First-principles data

| formula | symmetry | theory | calculated bandgap energy [eV] | observed |
|---|---|---|---|---|
| europium thiosilicate | P21 | HSE | 2.09 | - |
| vanadyl molybdate | Cm | HSE | 1.52 | VMoO5 (P4/n): band gap 1.6 eV (photoacoustic spectroscopy) |
| KPt2S3 | R-3m | HSE | 2.12 | - |
| CdSb2F12 | P-1 | HSE | 6.53 | - |